DFT results

Formula & Symmetry & Theory & Volume per atom [Å³/atom] & experiment \\
\hline
skippenite (Bi2Se2Te) & R-3m & PBE+D3(BJ) & 29.8 & volume 29.43 Å³/atom (diffraction) \\